Calculated properties

formula  symmetry  case  method  remark  result  measured
niobium metal (Nb)  Fm-3m  -  DFT-PBEsol  doubtful: it includes the strain energy of another functional's geometry  E − E_bcc 344.2 meV per atom  -
palladium silver copper antimonide PdAgCuSb  P3m1  -  PET-OMAD-S (machine-learned potential)  -  wavenumber of the lowest-lying optical phonon at the Brillouin zone centre (negative if imaginary) 78.37 cm-1  -
MgCdZn2O4  Imm2  -  MACE-MPA-0 (machine-learned potential)  doubtful: it relaxed to a cell whose proportions differ from the given one's by over 8%  formation enthalpy -1.66 eV per atom  -
HfOs2  P63/mmc  +1.5% uniaxial strain along [11-20]  DFT-r2SCAN  -  density of states N(E) averaged over approximately E_F ± 0.4 eV 0.840 states/eV per atom; strain energy per atom 3.651 meV per atom; longitudinal stress in uniaxial tension (+) or compression (−) 4.535 GPa  -
HfSnS2Se2  P3m1  -  PBEsol0  -  calculated min. direct gap 2.753 eV  -
MnCoNi2 intermetallic  C2/m  -  DFT (LDA)  -  volumetric mass density 9.690 g/cm^3; mean distance to the closest neighbouring atom 2.391 Å; unit-cell parameter a 8.048 Å; b 2.396 Å; c-axis length 4.170 Å; conventional-cell β 99.70 degrees  -
SnSi2O6  C2  -  DFT-r2SCAN  -  volumetric mass density 3.558 g/cm^3; mean distance to the closest neighbouring atom 1.653 Å; unit-cell parameter a 9.219 Å; b 4.839 Å; c-axis length 5.667 Å; conventional-cell β 90.58 degrees  -
YSc3AlInAs6  Pmm2  -  DFT-PBEsol  -  volumetric mass density 5.378 g/cm^3; mean distance to the closest neighbouring atom 2.720 Å; unit-cell parameter a 3.894 Å; b 5.538 Å; c-axis length 11.67 Å; As-site bond length averaged over the 6 nearest neighbours 2.759 Å  -
cubic BZO  Pm-3m  external pressure of 6 GPa  PBE0@PBE  -  calculated energy gap 5.77 eV  BaZrO3 (cubic perovskite, Pm-3m) at ambient pressure: band gap = 4.76 eV (UV-visible transmittance)
WSSe  P3m1  +1.6% biaxial strain in the (0001) plane  GFN1-xTB (tight binding)  -  calculated energy gap 1.03 eV  WSSe (P3m1): optical gap = 1.9 eV (film, 1 layer, 0 K, photoluminescence)
YSc2N3  P-3m1  +2% uniaxial strain along [0001], other dimensions held  DFT-PBEsol  -  strain energy per atom 6.013 meV per atom; longitudinal stress in uniaxial tension (+) or compression (−) 7.860 GPa  -
WMoS2Se2  P-3m1  uniaxially strained by -1% along [1-100]  PET-MAD-S 1.6+D3(BJ) (machine-learned potential)  -  strain energy per atom 1.109 meV per atom; longitudinal stress in uniaxial tension (+) or compression (−) -1.920 GPa  -